C15 ZrCo2 was studied in r2SCAN, where its largest atom-resolved magnetic moment equals 1.39 Bohr magnetons, its μ_0M_s equals 0.56 T, its Fermi-level spin polarization magnitude equals 33 % and its ferromagnetic stabilization energy relative to the lowest competing magnetic order equals 47 meV per magnetic atom.

Within r²SCAN+U+rVV10, Cu5Co6O12 (R3m, rhombohedral) is found to have a largest atom-resolved magnetic moment of 1.03 Bohr magnetons and a Fermi-level spin polarization magnitude of 4 %.

Experimentally, FeAs (MnP type, Pnma) has an ordered moment of 0.5 μB (for Fe, double helix magnetic order). FeAs (P4/nmm) was studied in r2SCAN, where its largest atom-resolved magnetic moment equals 2.84 Bohr magnetons, its μ_0M_s equals 0.00 T, its Fermi-level spin polarization magnitude equals 0.00 % and its ferromagnetic stabilization energy relative to the lowest competing magnetic order equals -86.7 meV per magnetic atom.

Experiment gives MnO (Fm-3m) an ordered moment of 4.892 μB (rocksalt with rhombohedral distortion below the Neel temperature, for Mn). Within HSE06, rock-salt MnO (Fm-3m, cubic) is found to have a largest atom-resolved magnetic moment of 4.25 Bohr magnetons, a μ_0M_s of 0.00 T and a ferromagnetic stabilization energy relative to the lowest competing magnetic order of -89 meV per magnetic atom.

Experimentally, FeTaO4 (P42/mnm) has an ordered moment of 2.96 μB (for Fe, 77 K). Within r²SCANh, FeTaO4 (I41md) is found to have a largest atom-resolved magnetic moment of 4.00 Bohr magnetons, a μ_0M_s of 0.00 T and a ferromagnetic stabilization energy relative to the lowest competing magnetic order of -95 meV per magnetic atom.

Within r²SCAN+rVV10, BaPtBi (F-43m, cubic) (remark: the magnetic order is undecided) is found to have a largest atom-resolved magnetic moment of 0.14 Bohr magnetons, a μ_0M_s of 0.06 T, a Fermi-level spin polarization magnitude of 52 % and a ferromagnetic stabilization energy relative to the lowest competing magnetic order of 2 meV per magnetic atom.

LiNi7Mo8O32 (Pm) was studied in r2SCAN, where its largest atom-resolved magnetic moment equals 1.64 Bohr magnetons, its μ_0M_s equals 0.00 T and its ferromagnetic stabilization energy relative to the lowest competing magnetic order equals -4 meV per magnetic atom.

Within r2SCAN, Mg6V2O9 (R-3) (remark: the magnetic order is undecided) is found to have a largest atom-resolved magnetic moment of 1.47 Bohr magnetons and a μ_0M_s of 0.00 T.

In the lab, BaRuO3 (3C cubic perovskite, Pm-3m) shows a saturation moment per atom of 0.16 μB. BaRuO3 (P321, trigonal) was studied in r2SCAN, where its largest atom-resolved magnetic moment equals 0.69 Bohr magnetons, its μ_0M_s equals 0.00 T and its ferromagnetic stabilization energy relative to the lowest competing magnetic order equals -29 meV per magnetic atom.

Li2Al2VO5 (C2/m, monoclinic) was studied in r²SCAN+U, where its largest atom-resolved magnetic moment equals 2.11 Bohr magnetons, its μ_0M_s equals 0.00 T and its ferromagnetic stabilization energy relative to the lowest competing magnetic order equals -402 meV per magnetic atom.

Within r2SCAN, MnCo5Pt4 (C2, monoclinic) is found to have a largest atom-resolved magnetic moment of 3.74 Bohr magnetons, a μ_0M_s of 1.36 T, a Fermi-level spin polarization magnitude of 42 % and a ferromagnetic stabilization energy relative to the lowest competing magnetic order of 12 meV per magnetic atom.

Ca6MgRh2 (Immm, orthorhombic) was studied in r²SCAN+rVV10 (remark: the magnetic order is undecided), where its largest atom-resolved magnetic moment equals 0.09 Bohr magnetons, its μ_0M_s equals 0.02 T and its Fermi-level spin polarization magnitude equals 8 %.

ScCoP (Pnma, orthorhombic) was studied in r2SCAN, where its largest atom-resolved magnetic moment equals 0.99 Bohr magnetons, its μ_0M_s equals 0.25 T, its Fermi-level spin polarization magnitude equals 13 % and its ferromagnetic stabilization energy relative to the lowest competing magnetic order equals 29 meV per magnetic atom.

Co8Al7 (P4/m, tetragonal) was studied in r2SCAN, where its largest atom-resolved magnetic moment equals 2.25 Bohr magnetons, its μ_0M_s equals 0.23 T, its Fermi-level spin polarization magnitude equals 70 % and its ferromagnetic stabilization energy relative to the lowest competing magnetic order equals 11 meV per magnetic atom.

Sr16Cr7SnW8O48 (R3, rhombohedral) was studied in r²SCAN+U, where its largest atom-resolved magnetic moment equals 2.40 Bohr magnetons, its μ_0M_s equals 0.17 T and its ferromagnetic stabilization energy relative to the lowest competing magnetic order equals -83 meV per magnetic atom.

Within r2SCAN, GdBiV5O14(PO4) (P1) (remark: the magnetic order is undecided) is found to have a largest atom-resolved magnetic moment of 6.90 Bohr magnetons, a μ_0M_s of 0.21 T and a ferromagnetic stabilization energy relative to the lowest competing magnetic order of 0.0 meV per magnetic atom.